intermetallic BaSrCuZn in R3m, #160 (on the lattice of BaSrPtZn) was studied in r2SCAN, where its DOS near EF (about ±0.2 eV) equals 0.832 states/eV per atom, its direction-averaged ωp equals 3.647 eV, its intraband plasma frequency ωp (E ∥ ab) equals 3.813 eV, its ħω_p,c equals 3.288 eV, its direction-averaged ρλ equals 18.25 10⁻¹⁶ Ω m² and its basal-plane ρλ equals 16.69 10⁻¹⁶ Ω m². Within r2SCAN, ordered ZnSe0.375Te0.625 in P3m1, #156 is found to have a mean atomic volume of 26.4 Å3/atom. Within rigid-ion Morse (force field), MnO in R3m (remark: doubtful: it relaxed to a cell whose proportions differ from the given one's by over 8%) is found to have a highest Γ-point phonon frequency of the simulation cell of 547.5 cm⁻¹. Within PET-OMAD-S (machine-learned potential), iridium diboride in Pmmn, #59 is found to have an incompressibility of 292 GPa. scandium hafnium nitride (ScHfN) in P3m1, #156 was studied in PET-OMAD-S (machine-learned potential), where its mean atomic volume equals 15.2 Å3/atom. Within PBEsol, platinum palladium nickel silicide (PtPdNi2Si2) in P4mm, #99 (remark: without LO-TO splitting) is found to have an ω_max(Γ) of 446 cm⁻¹. intermetallic Ti2TaBi in P4/mmm, #123 was studied in HSE06, where its incompressibility equals 139 GPa. Within r2SCAN+rVV10, intermetallic HfAuCuIn in F-43m, #216 is found to have a DOS near EF (about ±0.2 eV) of 0.310 states/eV per atom and an average band velocity magnitude at EF of 7.660 10⁵ m/s. Within HSE06, Y3InS6 in R3 is found to have a heat of formation of -1.87 eV atom⁻¹. scandium indium gallium nitride (ScInGaN3) in P3m1, #156 (+1.5% uniaxial strain along [0001]) was studied in r2SCAN, where its mean strain normal to the load axis equals -0.265 %. Within MACE-MPA-0 (machine-learned potential), IrRhP2S2 in P21 is found to have a G_VRH of 103.1 GPa, a Hill-averaged Young's modulus of 257.9 GPa, a highest Γ-point phonon frequency of the simulation cell of 410.7 cm⁻¹, an IrPS–RhPS mixing energy (P213 endmembers as reference) of 1.125 meV atom⁻¹, a Poisson's ratio (Hill) of 0.250 and a longitudinal sound velocity vl (polycrystalline) of 6.453 km/s. intermetallic Ca3La2 in R-3m, #166 (at 8 GPa) was studied in HSE06, where its calculated electronic band gap equals 0.00 eV. Within r2SCAN+rVV10, intermetallic MoRu2Al in P4/mmm, #123 is found to have a DOS near EF (about ±0.2 eV) of 0.551 states/eV per atom and an average band velocity magnitude at EF of 5.155 10⁵ m/s. BaCaSr4In2O2 in I4/mmm, #139 (+3.38% shear strain between [001] and [100]) was studied in r2SCAN, where its lowest zone-center optical phonon frequency (negative if imaginary) equals 20.02 cm⁻¹. Within LDA, rubidium cadmium zinc arsenide (Rb2CdZnAs2) in P-6m2, #187 is found to have a heat of formation of -0.39 eV atom⁻¹. Al4SnO8 in C2/m was studied in PBEsol+D3, where its mh* (harmonic average over directions) equals 3.147 m0. Within r2SCAN, Lu2HfN3 in P-3m1 (on the lattice of Y2HfN3) is found to have a lowest zone-center optical phonon frequency (negative if imaginary) of 84.92 cm⁻¹. alpha-boron was studied in PBEsol, where its lowest zone-center optical phonon frequency (negative if imaginary) equals 489.1 cm⁻¹, its Tr(κL)/3 at room temperature equals 114.3 W/m-K, its κL perpendicular to c at room temperature equals 89.69 W/m-K, its c-axis lattice thermal conductivity at room temperature equals 163.5 W/m-K and its isotopically pure lattice thermal conductivity κ_pure at room temperature, averaged over x, y and z equals 133.2 W/m-K. Experiment gives B (phase not stated) a thermal conductivity of 27.6 W/(m K) (300 K). Experiment gives B (rhombic) a thermal conductivity of 27.4 W/(m K) (298 K). Experiment gives B (β-rhombohedral, R-3m) a thermal conductivity of 27.4 W/(m K) (298 K). HfAg2In in P2/m was studied in BEEF-vdW, where its calculated electronic band gap equals 0.00 eV. Within HSE06, Rb2CsKAg4Te4 in C2/m, #12 is found to have a heat of formation of -0.77 eV atom⁻¹. Within PBEsol, Mg3Se2Te in I-4m2, #119 (remark: without LO-TO splitting) is found to have an ω_max(Γ) of 306 cm⁻¹. Within HSE06, ordered Mg0.5Zn0.5O in P-4m2, #115 (-4.5% biaxial strain in the (001) plane) is found to have a calculated electronic band gap of 3.40 eV. Experimentally, Mg0.5Zn0.5O (alloy, P63mc) has a band gap of 4.5 eV (film). intermetallic Mg2PtPd in I4/mmm, #139 was studied in rSCAN (remark: doubtful: it includes the strain energy of another functional's geometry), where its heat of formation equals -0.83 eV atom⁻¹. Within LDA, MgAg2GeS4 in I-42m is found to have a mean atomic volume of 21.1 Å3/atom.